{"formula": "MgGaAlTe4", "sg": "I-4", "xc": "r2SCAN+rVV10", "calculated band gap Eg [eV]": 1.78}
{"formula": "copper indium zirconium sulfide (CuInZrS3)", "sg": "Cmcm", "xc": "HSE06 hybrid DFT", "calculated Eg^dir [eV]": 0.94, "calculated Eg (with SOC) [eV]": 0.94}
{"formula": "Li2H4TeO6 (110) surface", "sg": "C2/m", "xc": "r2SCAN+rVV10", "surface energy [J m-2]": 0.23}
{"formula": "cesium nickel oxide (Cs2NiO2)", "sg": "I4/mmm", "xc": "r2SCAN+rVV10", "magnetization M [μB/atom]": 0.00}
{"formula": "BaRhSi", "sg": "P4/nmm", "xc": "r2SCAN meta-GGA", "shear modulus μ [GPa]": 21, "Young's modulus of elasticity [GPa]": 52}
{"formula": "intermetallic Co5Ga", "sg": "C2/m", "xc": "r2SCAN meta-GGA", "atomic volume [Å³ per atom]": 11.3}
{"formula": "Hf23MgC12N12", "sg": "Pm", "xc": "r2SCAN meta-GGA", "B0 [GPa]": 257}
{"formula": "intermetallic LaAg35", "sg": "P-6m2", "xc": "r2SCAN meta-GGA", "calculated density [g/cm³]": 10.11, "E_compound − E_competing phases [meV atom⁻¹]": 42, "E_coh per atom [eV/atom]": 2.89, "DOS at EF [per eV per atom]": 0.31}
{"formula": "Co3Ge2", "sg": "R-3m", "case": "(10-11) surface", "xc": "r2SCAN meta-GGA", "work function Φ [eV]": 4.68}
{"formula": "indium vanadium oxide (InVO2)", "sg": "C2/m", "xc": "r2SCAN meta-GGA", "calculated density [g/cm³]": 6.32, "E_compound − E_competing phases [meV atom⁻¹]": 49, "E_coh per atom [eV/atom]": 5.18, "DOS at EF [per eV per atom]": 0.32}
{"formula": "Mg3Pt17Ga4", "sg": "Pmmm", "case": "(110) surface", "xc": "r2SCAN meta-GGA", "surface energy [J m-2]": 1.76}
{"formula": "Ca2AlNbO6", "sg": "R-3", "xc": "r2SCAN meta-GGA", "atomic volume [Å³ per atom]": 11.1}
{"formula": "lithium vanadium chloride (Li2VCl6)", "sg": "R-3", "case": "orbitals: Cl Li V", "xc": "r2SCAN+rVV10", "proportion of chlorine s states at the bottom of the conduction band of a free-standing single layer [%]": 0.00, "Cl p-projected share of the lowest unoccupied states of the isolated monolayer [%]": 15, "proportion of lithium s states at the bottom of the conduction band of a free-standing single layer [%]": 2, "proportion of vanadium s states at the bottom of the conduction band of a free-standing single layer [%]": 0.00, "V d-orbital contribution to the CBM of an isolated layer [%]": 82}
{"formula": "scandium nickel silicide (Sc3Ni6Si2)", "sg": "Im-3m", "xc": "DFT (PBEsol)", "calculated density [g/cm³]": 6.14, "E_compound − E_competing phases [meV atom⁻¹]": 22, "DOS at EF [per eV per atom]": 0.49}
{"formula": "MnLiKAs2O6", "sg": "P2_1", "case": "V_{O}⁰ defect", "xc": "r2SCAN+U", "net magnetic moment of the vacancy supercell relative to the pristine supercell [Bohr magnetons]": 0.00}
{"formula": "TiCuCsSeS2", "sg": "C222_1", "xc": "r2SCAN+rVV10", "calculated density [g/cm³]": 4.03, "E_compound − E_competing phases [meV atom⁻¹]": 19, "E_coh per atom [eV/atom]": 4.38}
{"formula": "intermetallic LiBaPd", "sg": "P4/nmm", "xc": "r2SCAN meta-GGA", "shear modulus μ [GPa]": 14, "Young's modulus of elasticity [GPa]": 36}
{"formula": "Ga5SbAs4 (120) surface", "sg": "I-4", "xc": "r2SCAN+rVV10", "ionization potential (IP) [eV]": 5.05}
{"formula": "tetragonal YC2", "sg": "I4/mmm", "xc": "r2SCAN meta-GGA", "atomic volume [Å³ per atom]": 13.9, "lab value": "volume 13.95 Å³/atom (diffraction)"}
{"formula": "intermetallic LaNi2Al3", "sg": "P6/mmm", "xc": "r2SCAN meta-GGA", "shear modulus μ [GPa]": 64, "Young's modulus of elasticity [GPa]": 161}
{"formula": "cubic Laves phase Ni2Sc (311) surface", "case": "no spin", "xc": "r2SCAN meta-GGA", "surface energy [J m-2]": 2.06}
{"formula": "HfCs6TeF8", "sg": "Fm-3m", "xc": "r2SCAN+rVV10", "shear modulus μ [GPa]": 13, "Young's modulus of elasticity [GPa]": 32}
{"formula": "SrAg2SiS4", "sg": "I222", "case": "(100) surface", "xc": "r2SCAN+rVV10", "ionization potential (IP) [eV]": 5.26}
{"formula": "Pb2InTe2Br", "sg": "Cmcm", "xc": "r2SCAN+rVV10", "B0 [GPa]": 25}
{"formula": "francium scandium telluride (FrScTe2)", "sg": "C2/c", "case": "(11-1) facet", "xc": "r2SCAN meta-GGA", "surface energy [J m-2]": 0.27}
{"formula": "intermetallic V2Mo15In2", "sg": "P4/mmm", "xc": "r2SCAN meta-GGA", "atomic volume [Å³ per atom]": 16.3}
{"formula": "iron titanium molybdenum sulfide (FeTiMo15S31)", "sg": "P1", "xc": "r2SCAN meta-GGA", "atomic volume [Å³ per atom]": 18.5}
{"formula": "magnesium nickel tantalum oxide (Mg2Ni2Ta2O9)", "sg": "Pbcn", "xc": "r2SCAN+U", "shear modulus μ [GPa]": 82, "Young's modulus of elasticity [GPa]": 211}
{"formula": "KTiO4H3", "sg": "R-3", "xc": "HSE06 hybrid DFT", "atomic volume [Å³ per atom]": 13.7}
{"formula": "GePSe", "sg": "Pnna", "xc": "r2SCAN+rVV10", "calculated density [g/cm³]": 4.14, "E_compound − E_competing phases [meV atom⁻¹]": -9, "E_coh per atom [eV/atom]": 3.61}
{"formula": "CsNaBa4Ta6O20", "sg": "P4mm", "xc": "HSE06 hybrid DFT", "calculated band gap Eg [eV]": 3.26}
{"formula": "AlLaCaSiN4", "sg": "P2_1", "xc": "HSE06 hybrid DFT", "calculated Eg^dir [eV]": 4.10, "calculated Eg (with SOC) [eV]": 4.02, "calculated density [g/cm³]": 4.65, "E_compound − E_competing phases [meV atom⁻¹]": 94}